Calculated properties

Task: estimate the HSE06 hybrid DFT result for GaAlS3 (Pnma).
Answer: calculated minimum direct energy gap 3.842 eV

Task: estimate the r2SCAN meta-GGA result for a neutral $\mathrm{Cu_{Au}}$ center (site 1 of 2) in Sn$_{8}$Cu$_{5}$Au$_{3}$ (No. 164) (48-atom cell, from the pure elements).
Answer: formation enthalpy 0.47 eV

Q: What does r2SCAN meta-GGA give for Fe$_{13}$Ge$_{3}$ (No. 221)?
A: The D(E) averaged from about 0.4 eV below to about 0.4 eV above E$_{F}$ is 0.644 states/eV per atom, the DOS spin polarization near E$_{F}$ is -45.43 % and the largest single-site spin moment (m$_{max}$) is 2.819 Bohr magnetons.

Q: What does HSE06 hybrid DFT give for the (010) surface of Ru2CoNiGe4 (Cm) (9.3 Å film)?
A: The calculated bandgap energy is 0.00 eV.

Task: estimate the HSE06+D3(BJ) result for a neutral $\mathrm{Vac_{Pt}}$ center in PtVS$_{4}$ (No. 12) (36-atom cell).
Answer: D(E) averaged from about 0.4 eV below to about 0.4 eV above E$_{F}$ 0.051 states/eV per atom, DOS spin polarization near E$_{F}$ 62.30 %, net μ$_{spin}$ per cell 6 Bohr magnetons and largest single-site spin moment (m$_{max}$) 1.572 Bohr magnetons

Task: estimate the DFT (PBEsol) result for the (001) surface of CaInF6 (Fm-3m) (8.6 Å film).
Answer: D(E) averaged from about 0.2 eV below to about 0.2 eV above E$_{F}$ 2.239 states/eV per atom

Task: estimate the r2SCAN meta-GGA result for the scheelite-type BiLiF$_{4}$ (001) surface (11.2 Å film).
Answer: electron affinity (EA) 3.05 eV

Task: estimate the DFT (PBEsol) result for a (11$\bar{2}$0)-oriented film of PdPt$_{2}$Te$_{6}$ (about 10 Å thick ({10-10} on the underlying hexagonal axes), with S for the outermost Te).
Answer: workfunction 5.53 eV

Task: estimate the AM05 result for a neutral $\mathrm{V_{Ca}}$ center (site 2 of 2) in InCa$_{3}$N$_{3}$ (No. 63) (28-atom cell, from the pure elements) (remark: doubtful: it includes the strain energy of another functional's geometry).
Answer: formation enthalpy 5.96 eV

Q: What does PET-OMAD-S (machine-learned potential) give for the Ag$_{2}$K$_{2}$GeSe$_{4}$ (010) surface (No. 70) (6.8 Å film)?
A: The surface energy σ is 0.23 J/m².

Task: estimate the r2SCAN meta-GGA result for a $\mathrm{Lu_{Zr}}$ center in B1 ZrN (1 in 27).
Answer: lattice constant a 4.590 Å, average nearest-neighbor distance at the 6-coordinate dopant site 2.311 Å and volumetric strain based on volume per atom 0.288 %

Q: What does HSE06@PBE give for the Zn$_{2}$MgS$_{3}$ (100) surface (No. 119) (5.8 Å film)?
A: The electron affinity (EA) is 3.15 eV.

Task: estimate the r2SCAN meta-GGA result for AuPd$_{3}$V$_{4}$Ti$_{8}$ (No. 8).
Answer: mean atomic volume 15.2 Å^3/atom

Q: What does DFT (PBEsol) give for FeZn2Al4Ga2 (Amm2)?
A: The mean atomic volume is 14.8 Å^3/atom.

Q: What does TASK give for SrPtIn2 (P21/m)?
A: The D(E) averaged from about 0.4 eV below to about 0.4 eV above E$_{F}$ is 0.357 states/eV per atom.

Q: What does MS-PBEl give for a (010)-oriented film of ZnBeS$_{2}$ (about 12 Å thick ({10-10} on the underlying hexagonal axes))?
A: The valence band maximum below the vacuum level is 6.05 eV.

Q: What does vdW-DF2 give for the NbNaK$_{2}$O$_{4}$ (100) surface (No. 82) (14.3 Å film)?
A: The calculated minimum direct energy gap is 2.985 eV.

Task: estimate the HSE03 result for the (100) surface of Y2HfP3 (I4/mmm) (11.6 Å film).
Answer: workfunction 3.40 eV

Task: estimate the r2SCAN meta-GGA result for CrRbS$_{2}$O$_{8}$ (No. 147).
Answer: lattice constant a 4.801 Å and lattice constant c 8.371 Å
In experiments on CrRbS2O8 (P-3), a = 4.785, c = 8.368 Å (298 K, neutron powder diffraction).

Task: estimate the r2SCAN meta-GGA result for O substituting for S in Cu2ZnSnS4 (I-4) (1 in 16).
Answer: substitution energy E$_{sub}$ -0.50 eV

Task: estimate the DFT-LDA result for Bi substituting for Al (next to 6 Al and 8 Ru) in Ru2Al3 (I4/mmm) (1 in 15).
Answer: D(E) averaged from about 0.4 eV below to about 0.4 eV above E$_{F}$ 0.258 states/eV per atom

Task: estimate the r2SCAN meta-GGA result for Sc4CS3 (I4/mmm).
Answer: lattice constant a 5.093 Å, lattice constant c 10.25 Å, ρ 3.598 g/cm3, mean nearest-neighbour distance 2.429 Å and average distance between S and its 6 nearest neighbours 2.599 Å

Q: What does HSE06 hybrid DFT give for a neutral $\mathrm{O_{i}}$ center in Ta$_{2}$CaO$_{6}$ (No. 12) (36-atom cell, from the pure elements) (remark: doubtful: it includes the strain energy of another functional's geometry)?
A: The formation enthalpy is 1.06 eV.

Q: What does r2SCAN meta-GGA give for SnPb$_{4}$S$_{5}$ (No. 12)?
A: The mean atomic volume is 26.2 Å^3/atom.